Calculated properties

Calculations on InGa₃As₂Sb₂ (space group Amm2) (at 2 GPa) with PBEsol (remark: without LO-TO splitting) yield a top zone-centre optical mode of 240 1/cm.
With r²SCAN, we obtain for Ca₂LaAgF₈ (space group I4/mmm) (remark: without LO-TO splitting) a top zone-centre optical mode of 421 1/cm.
With PBEsol, we obtain for orthorhombic NaBF₄ (at 3 GPa) (remark: without LO-TO splitting) a top zone-centre optical mode of 1104 1/cm.
With SOGGA, we obtain for CrC (space group Fm3̄m) (-1.6% biaxial strain in the (110) plane) (remark: without LO-TO splitting) a top zone-centre optical mode of 560 1/cm.
Calculations on MgAl₂O₄ spinel (space group Fd3̄m) (+1.6% uniaxial strain along [110]) with PBEsol (remark: without LO-TO splitting) yield a top zone-centre optical mode of 740 1/cm. As measured, unstrained MgAl2O4 (cubic spinel, Fd-3m) has a highest zone-centre phonon of 768 cm⁻¹ (single crystal, confocal Raman).
Calculations on InGa₃PBi₃ (space group Amm2) with r²SCAN (remark: without LO-TO splitting) yield a top zone-centre optical mode of 270 1/cm.
Calculations on RbPtO₆Cl (space group P312) (-0.5% uniaxial strain along [0001]) with PBEsol (remark: without LO-TO splitting) yield a top zone-centre optical mode of 727 1/cm.
Calculations on CdSc₂S₄ (space group P4̄2m) with HSE06 (remark: without LO-TO splitting) yield a top zone-centre optical mode of 347 1/cm.
Calculations on 4H-SiC (space group P63mc) with PBEsol (remark: without LO-TO splitting) yield a top zone-centre optical mode of 906 1/cm. In experiments on SiC (3-layer polytype, F-43m), the highest zone-centre phonon is 795 cm⁻¹ (Raman).
With r²SCAN+D3(BJ), we obtain for Sn₃GeS₂Se₆ (space group P3m1) (-1.2% uniaxial strain along [1-100]) (remark: without LO-TO splitting) a top zone-centre optical mode of 336 1/cm.
With PBEsol, we obtain for B₅PAsSb₃ (space group R3m) (-1.5% biaxial strain in the (10-10) plane) (remark: without LO-TO splitting) a top zone-centre optical mode of 779 1/cm.
Calculations on AgCoP (space group F4̄3m) with r²SCAN (remark: without LO-TO splitting) yield a top zone-centre optical mode of 267 1/cm.